Crystal; Symmetry; Case; Functional; Result; measured
tetragonal Ga2AlNP2; I-4m2, No. 119; under uniaxial strain of +1.5% in the [001] direction; HSE; computed smallest direct gap 1.403 eV; -
trigonal GaAl2P3; P3m1, No. 156; at a pressure of 2 GPa; HSE; computed smallest direct gap 3.163 eV; -
rhombohedral Sn2AlTaO6; R-3, No. 148; at the lattice parameters of Pb2AlTaO6; AM05; computed smallest direct gap 1.948 eV; -
CuPt-type InAlP2; -; -3% (0001) biaxial strain; GGA-PBEsol; computed smallest direct gap 1.463 eV; Al0.5In0.5P (alloy, F-43m): smallest direct gap = 2.69 eV (film, 5 K)
monoclinic Cd4MgZnSe5Te; Cm, No. 8; -3% (001) biaxial strain; r²SCAN; computed smallest direct gap 1.140 eV; -
tetragonal CsK4CuO2S; P4/mmm, No. 123; -; HSE; computed smallest direct gap 2.686 eV; -
trigonal Ba3Cu2Cd2As4; P-3m1, No. 164; -; HSE; "computed smallest direct gap 0.886 eV; hole mass (harmonic mean over directions) 0.148 m_e; shear modulus (Hill average) 33.83 GPa; Young's modulus (Hill average) 83.19 GPa; elastic constant C11 104.5 GPa; elastic constant C12 29.96 GPa"; -
c-boron phosphide; -; -; HSE03; computed smallest direct gap 4.169 eV; BP (F-43m): smallest direct gap = 4.25 eV (film, photo- and electroreflectance)
HgZn5S3Se3; P3m1; -; r²SCANh; computed smallest direct gap 1.863 eV; -
hexagonal KClF2; P6_3/mmc, No. 194; -; GAM; computed smallest direct gap 3.182 eV; -
rhombohedral Sr2SSe; R-3m, No. 166; -; r²SCAN; computed smallest direct gap 3.229 eV; -
Sr2CAs2ClBr; Cm; -; OFR2; computed smallest direct gap 1.393 eV; -
tetragonal AgIn3As2Se2; P-4m2, No. 115; -; HSE; computed smallest direct gap 0.535 eV; -
tetragonal Rb2CdGeS4; I-4, No. 82; at the lattice parameters of K2CdGeS4; DD-RSH-CAM; computed smallest direct gap 4.353 eV; -
CaIn2P2; R-3m; -; r²SCAN; computed smallest direct gap 0.957 eV; -
triclinic CuAgGa2Se2Te2; P1, No. 1; -; HSE; computed smallest direct gap 1.218 eV; -